DFT results

As measured, Al0.5In0.5P (alloy, F-43m) has a smallest direct gap of 2.61 eV (film, 6e+17 carriers per cm³, p-type cladding layer in laser structure, photoreflectance). As measured, In0.5Al0.5P (zincblende random alloy, F-43m) has a smallest direct gap of 2.6 eV (film, low-temperature optical absorption). Within HSE06, InAlP2 [Pmc21] is found to have a theoretical minimum direct band gap of 2.42 eV and a theoretical Eg^SOC of 2.18 eV. The (001) surface of α-VO(SO4) [P4/n] was studied in r²SCAN+U+rVV10, where its valence band maximum below the vacuum level equals 6.76 eV. When Al2O3 (R-3c) is measured, the mean surface energy is 1 J/m² (from equilibrium with liquid nickel, sessile drop). an α-Al2O3(01-12) slab [R-3c] was studied in r2SCAN, where its surface energy equals 1.94 J/m^2. PtIr7B8Br [Pmmn] was studied in r2SCAN, where its net magnetization equals 0.00 μB per atom. Within r2SCAN, CmZrO4 [Fd-3m] is found to have a bulk modulus B0 of 209 GPa. a Hg4Hf6C5(001) slab [C2/m] was studied in r2SCAN, where its surface energy equals 0.53 J/m^2. In experiments on SnZnP2 (chalcopyrite, I-42d), the density is 4.53 g/cm³ (from lattice constants). SnZnP2 [P-42c] was studied in r2SCAN, where its ρ_calc equals 4.52 g/cm³, its formation energy with respect to competing phases equals -25 meV per atom and its cohesive energy (E_coh) equals 3.14 eV/atom. Within r2SCAN, the (001) surface of Mn8Ir9Au5Al4 [P4/mmm] is found to have a non-dissociative H2O adsorption energy with the r2SCAN functional of -0.23 eV. Within r2SCAN, Re2Mo4SrSe8 [P-1] is found to have a theoretical bandgap of 1.23 eV. The (110) surface of Cu2NiAl [P4mm] (no spin) was studied in r2SCAN, where its surface energy equals 1.67 J/m^2. a Sn2CdMgAs4(211) slab [I-4] was studied in r2SCAN, where its surface energy equals 0.68 J/m^2. Within the study of adsorption in HSE06 (starting from r²SCAN's structures), a NiHf2Ge2PS(001) slab [P4/nmm] is found to have a HSE06 ΔE_ads(H) of 0.93 eV, an adsorption energy E_ads of CO calculated with the HSE06 hybrid functional of -0.44 eV and an atomic hydrogen adsorption energy minus CO adsorption energy with the HSE06 hybrid functional of 1.37 eV. a NbKTe2(10-12) slab [P6_3/mmc] was studied in r²SCAN+rVV10, where its surface energy equals 0.51 J/m^2. PaCo2Si2 [I4/mmm] was studied in r2SCAN, where its current spin polarisation (positive for majority spin) equals 79 %, its ωp,min over all directions equals 2.89 eV, its ħω_p (largest principal component) equals 3.76 eV, its bulk resistivity times mean free path, ρ0λ equals 18.1 10⁻¹⁶ Ω m², its ρ0λ along the optimal transport axis equals 13.2 10⁻¹⁶ Ω m² and its highest ρλ among the transport axes equals 22.2 10⁻¹⁶ Ω m². Within r²SCAN+U, neutral V_O in Ta2Ni2Mg2O9 [Pbcn] is found to have a total magnetic moment change ΔM upon vacancy formation of 0.00 μB. Within r²SCAN+rVV10, a chalcopyrite BeSiP2(110) slab is found to have a valence band maximum below the vacuum level of 5.85 eV. an In14MnMgLiAs16(011) slab [C2] was studied in r2SCAN (remark: on the MgIn3As4 side of (011), O next to In, H to As), where its H2O dissociation barrier starting from the gas-phase molecule at the r2SCAN level equals 0.09 eV, its Ea(H2O* dissociation, r2SCAN) equals 1.10 eV, its energy of the H2O dissociation transition state with the r2SCAN functional equals 0.09 eV and its adsorption energy ΔE_ads of H2O dissociated into neighboring fragments, calculated with r2SCAN equals -0.28 eV. NiMg2S2O6F8 [C2/m] was studied in HSE06, where its theoretical minimum direct band gap equals 2.44 eV. Sc3Ge6SbTe12 [P-1] was studied in DD-RSH-CAM with spin-orbit coupling, where its theoretical minimum direct energy gap less the fundamental gap with the dielectric-dependent range-separated hybrid DD-RSH-CAM equals 0.05 eV. Within r2SCAN, Zn9Li6N8 [Imm2] is found to have an enthalpy of formation of -0.28 eV/atom. HfZr2 [P6/mmm] was studied in r2SCAN, where its net magnetization equals 0.00 μB per atom. As measured, GeS (alpha-SnS type, Pnma) has a bulk modulus of 40.7 GPa. Within r²SCAN+rVV10, GeS [Ama2] is found to have a bulk modulus B0 of 25 GPa. Ti3Ni2Si [Fd-3m] was studied in PBEsol, where its theoretical bandgap equals 0.00 eV. In3TlAuCs [P4/mmm] was studied in r²SCAN+rVV10, where its V/N equals 30.1 A^3/atom. Se on Br's site in LiMgTeBr [Pca21] was studied in the study of a defect (r²SCAN+rVV10, along one configuration coordinate), where its acceptor-related photoluminescence bandwidth (room temperature) equals 0.49 eV and its Huang-Rhys factor of the defect equals 31.1. Within r2SCAN, Al2Ga2MnRe3Si4 [P4mm] is found to have an enthalpy of formation of -0.37 eV/atom. Within r2SCAN, Sc3Ti3N5 [Pmmm] is found to have an enthalpy of formation of -1.89 eV/atom. TlZr2ScC2S2 [R-3m] was studied in r2SCAN, where its shear modulus equals 58 GPa and its tensile modulus equals 148 GPa. Ti6Au3N4 [R3m] was studied in r²SCAN, from the Fermi surface, where its average Drude plasma frequency equals 2.04 eV. Within PBEsol, rock-salt TiC [Fm-3m] is found to have a net magnetization of 0.00 μB per atom. Within r2SCAN, Ga4PdPaGe [P4/mmm] is found to have a net magnetization of 0.00 μB per atom. Sb_Sn in Sn3Li2O7 [P-1] was studied in the study of a defect (r²SCAN+rVV10, against HSE06's band edges, with one trapped carrier's self-interaction removed), where its ΔHf of the defect at EF = E_VBM + Eg/2 in its most favorable growth limit equals -0.70 eV.